First-principles data

Ge3N4 (I-43d), -1.5% (110) biaxial strain; PBE; effective mass of electrons: 0.21 mₑ
Ge2In2O7 (Fd-3m), (001) biaxial strain, ε_∥ = +3.6%, ε_⊥ = 0; r²SCAN; effective mass of electrons: 0.17 mₑ
LiNaS2 (P3m1), (0001) biaxial strain, ε_∥ = +1.5%, ε_⊥ = 0; PBE+D3(BJ) (remark: doubtful: the differences between the cells may be largely numerical noise or rounding); effective mass of electrons: 0.57 mₑ
GaInO4Zn (R3m), +2% (0001) biaxial strain; PBE; effective mass of electrons: 0.19 mₑ; vs expt.: unstrained GaInO4Zn (amorphous): electron mass 0.34 m_e
GaInSSe (R3m); r2SCAN+rVV10; effective mass of electrons: 0.14 mₑ
Se3SnTeZn3 (Pm); rVV10; effective mass of electrons: 0.27 mₑ
ZrTi3O8 (C222), +2% uniaxial strain along [001]; GFN1-xTB (tight binding) (remark: doubtful); effective mass of electrons: 1.28 mₑ
GaIn2O6Y (P-6m2); rVV10; effective mass of electrons: 0.19 mₑ
MgO6Sr2W (I4/m); mBJ (remark: doubtful); effective mass of electrons: 1.80 mₑ
2H-SZn, -1.5% axial strain in the [1-100] direction; LDA; effective mass of electrons: 0.18 mₑ; vs expt.: unstrained SZn (P63mc): electron mass 0.28 m_e (experimental value quoted from Madelung's 1992 compilation)
In2Ga2SSe3 (P3m1), -3% biaxial strain in the (0001) plane, other dimensions held; vdW-DF; effective mass of electrons: 0.13 mₑ
hexagonal BN, -0.75% (0001) biaxial strain; LDA; effective mass of electrons: 0.50 mₑ
AlLuO6Sc2 (R3); RPBE (remark: doubtful); effective mass of electrons: 2.97 mₑ
GaIn3P4 (P-43m), -1% (001) biaxial strain; GLLB-SC; effective mass of electrons: 0.10 mₑ
vacancy-ordered double perovskite Rb2PtBr6 (Fm-3m); PBEsol; effective mass of electrons: 0.43 mₑ
Al2GaN4Y (Pmmm); AM05; effective mass of electrons: 0.34 mₑ
GaInS2, two-dimensional structure; PBEsol; effective mass of electrons: 0.21 mₑ
Ag3AuI4 (P3m1); PBE+D3; effective mass of electrons: 0.19 mₑ
C2SiTi (P63mc), -4.5% axial strain in the [1-100] direction; PBE; effective mass of electrons: 0.40 mₑ
Ge5O6 (P21/c); MS2; effective mass of electrons: 0.51 mₑ
sinoite (N2OSi2), +1% axial strain in the [100] direction; PBE; effective mass of electrons: 0.45 mₑ
CdS2Sn (R3m), -0.75% axial strain in the [1-100] direction; PBE+D3(BJ); effective mass of electrons: 0.54 mₑ
CuAu-ordered AlAs2Ga, (001) biaxial strain, ε_∥ = -1.5%, ε_⊥ = 0; rSCAN; effective mass of electrons: 0.16 mₑ
LaO6Pb2Ta (C2/m), (001) biaxial strain, ε_∥ = +3%, ε_⊥ = 0; PBE; effective mass of electrons: 0.36 mₑ